Simulation summary

At the PBE level, wurtzite CuCl shows a V/N of 20 Å3/atom. As measured, CuCl (P63mc) has a volume of 21.25 Å³/atom (diffraction). At the LDA level, Hf3TiO8 (space group C222) shows a theoretical band gap of 3.0 eV. At the vdW-DF-cx level, antifluorite K2Te (remark: without LO-TO splitting) shows a highest optical phonon frequency at Γ of 115 cm⁻¹. According to AM05, InAlBi2 (space group R-3m) (+3% uniaxial deformation along [0001]) has a DOS within ~0.2 eV of E_F of 0.592 states/eV per atom and an average band velocity magnitude at E_F of 8.214 10⁵ m/s.